Benchmark for paratellurite (TeO2)

Density. Calculations give 6.126 g/cm³ with PBEsol, 6 g/cm³ with r²SCAN+D4, 5.612 g/cm³ with PBE and 6.06 g/cm³ with r²SCAN+rVV10. In the lab it is 6 g/cm³ (α (paratellurite), single crystal), 5.99 g/cm³ (tetragonal, 298 K, X-ray density) and 5.9 g/cm³ (paratellurite, single crystal, 293 K).

Bulk modulus. Calculations give 41.69 GPa with PBE, 54.11 GPa with PET-OMAD-S (machine-learned potential) and 45.18 GPa with PBEsol. In the lab it is 43.7 GPa (paratellurite, 298 K, adiabatic), 45.3 GPa (single crystal, 303 K, resonant ultrasound spectroscopy) and 44.4 GPa (tetragonal).

C12. Calculations give 47.52 GPa with PET-OMAD-S (machine-learned potential), 42.56 GPa with PBEsol and 39.92 GPa with PBE. Measurements give 48.6 GPa (paratellurite, 298 K), 51.1 GPa (303 K, resonant ultrasound spectroscopy), 51.2 GPa (tetragonal, single crystal, 298 K) and 51.55 GPa (tetragonal, single crystal, 298 K).

C13. Calculations give 18.93 GPa with PBE, 33.23 GPa with PET-OMAD-S (machine-learned potential) and 21.16 GPa with PBEsol. Measurements give 21.8 GPa (single crystal), 21.2 GPa (paratellurite, 298 K), 22 GPa (paratellurite, single crystal, constant electric field) and 22.9 GPa (303 K, resonant ultrasound spectroscopy).

Direct gap. Calculations give 4.17 eV with HSE06@PBE, 2.93 eV with PBEsol, 4.26 eV with HSE06, 3.25 eV with SCAN, 3.06 eV with revTPSS, 4.76 eV with GLLB-SC, 2.87 eV with PBE, 3.37 eV with r²SCAN+D4, 2.77 eV with RPBE, 2.99 eV with PBE+D3, 2.82 eV with LDA, 3.37 eV with r2SCAN and 2.48 eV with PBE+D3(BJ). Measurements give 3.79 eV (smallest direct gap, alpha-TeO2 (paratellurite), powder, diffuse reflectance spectroscopy).

Shear modulus. Calculations give 30.68 GPa with PBEsol, 29.37 GPa with PBE and 31.64 GPa with PET-OMAD-S (machine-learned potential). Experiment gives 19 GPa (paratellurite, 298 K, isotropic average), 20.4 GPa (paratellurite, 298 K, isotropic average), 20.15 GPa (tetragonal, 298 K, Hill average from single-crystal constants, ultrasonic pulse) and 20.42 GPa (tetragonal, 293 K, Hill average from single-crystal constants, ultrasonic pulse).